First-principles data

## FeSi-type OsSi (P213)
DFT-PBE results
frequency of the lowest Γ-point optical mode (negative values denote imaginary frequencies): 122.3 1/cm

## GaAl2Sb2As (Imm2)
PET-OMat-S (machine-learned potential) results
Debye temperature from elastic constants: 289.9 K

## ordered In0.25Ga0.75Se0.5S0.5 (P3m1, #156), +2% uniaxial strain parallel to [11-20]
DFT (LDA) results
harmonic mean of the directional hole effective masses: 0.199 m0

## VTa3Si4 (Pmmm, #47)
PET-OMat-S (machine-learned potential) results
volume: 15.3 Å^3/atom

## ordered Hf0.5Zr0.5O2, 2D sheet
DFT-PBEsol results
ionisation energy: 7.90 eV

## Co3NiTi4 (Im-3m)
DFT-PBE results
crystallographic density D_x: 6.634 g cm⁻³
average nearest-neighbor distance: 2.589 Å
a: 5.979 Å
average distance from the Ti site to its 8 nearest neighbors: 2.589 Å

## Cu2CoSnSe4 (Fmm2, #42), -1.5% uniaxial strain parallel to [001]
DFT-PBEsol results
mean density of states in a window of roughly ±0.4 eV centred on E_F: 0.494 states/eV per atom
largest local magnetic moment (spin contribution): 1.777 μB
strain energy: 0.586 meV atom⁻¹
stress along the uniaxial loading direction (positive for tension): -0.556 GPa

## Al4As2NSb (Pm, #6)
DFT-PBE results
volume: 20.7 Å^3/atom

## GaAlB2N4 (Pmm2)
DFT-HSE06 results
calculated min. direct gap: 4.049 eV

## KAl2Ga (F-43m, #216)
PET-MAD-S 1.6 (machine-learned potential) results
frequency of the lowest Γ-point optical mode (negative values denote imaginary frequencies): 103.3 1/cm

## ordered MoSe0.5Te1.5 (P3m1, #156), +1.5% (0001) biaxial strain, out-of-plane dimension fixed
DFT (LDA) results
harmonic mean of the directional hole effective masses: 1.436 m0

## HfTiO4 (Pnc2), +2.4% biaxial strain in the (001) plane
DFT-PBEsol results
calculated min. direct gap: 2.920 eV

## rhombohedral BaTiO3 (R3m), +4.5% shear strain between [0001] and [11-20]
PBEsol0 results
calculated min. direct gap: 4.997 eV
experiment: unstrained BaTiO3 (tetragonal, P4mm): smallest direct gap 3.05 eV (single crystal, 298 K, from k^2 extrapolation, optical absorption edge)

## AuMnSn (F-43m)
DFT-r2SCAN results
mean density of states in a window of roughly ±0.2 eV centred on E_F: 0.276 states/eV per atom
average Fermi velocity: 9.496 10⁵ m/s
spin polarization around the Fermi energy: 23.90 %
largest local magnetic moment (spin contribution): 4.219 μB
experiment: ordered moment 3.8 μB (for Mn)

## InAl3O6 (R3), +1% biaxial strain in the (0001) plane
PBEsol+D3(BJ) results
volume: 9.5 Å^3/atom

## kesterite Cu2ZnSnSe4 (I-4), -2% uniaxial strain along [110]
DFT-PBEsol results
strain energy: 2.092 meV atom⁻¹
stress along the uniaxial loading direction (positive for tension): -1.447 GPa

## Nb3S4 (P6_3/m, #176)
DFT-PBE results
remark: doubtful
mean density of states in a window of roughly ±0.4 eV centred on E_F: 0.384 states/eV per atom

## TiPtSi2 (Pm, #6)
DFT-PBEsol results
calculated E_g: 0.00 eV

## BiTeI, 2D sheet, in-plane ε_xx = ε_yy = +1.5%
DFT (LDA) results
strain energy: 2.966 meV atom⁻¹
average in-plane stress (tensile positive): 0.568 N/m

## ordered W0.5Mo0.5Se1.5Te0.5, 2D sheet, uniaxial strain ε_xx = -1.5%, x ∥ shortest lattice vector
DFT-PBE results
remark: doubtful
ionisation energy: 5.20 eV

## TaSn2Se6 (P-3m1)
DFT-PBE results
remark: doubtful: it includes the strain energy of another functional's geometry
ΔH_f: -0.41 eV per atom

## Mg2ZnCdO4 (P-4m2), -2% uniaxial strain along [110]
PET-OMat-S (machine-learned potential) results
volume: 13.3 Å^3/atom

## TiSi2O6 (C222, #21)
PBE+U results
volume: 16.0 Å^3/atom

## Sc4AlN5 (R-3m)
DFT-PBEsol results
a: 3.108 Å
unit-cell edge length c: 37.90 Å
crystallographic density D_x: 4.349 g cm⁻³
average nearest-neighbor distance: 2.185 Å
d_min(Sc–first shell): 2.213 Å
maximum first-shell Sc–neighbour separation r_max: 2.217 Å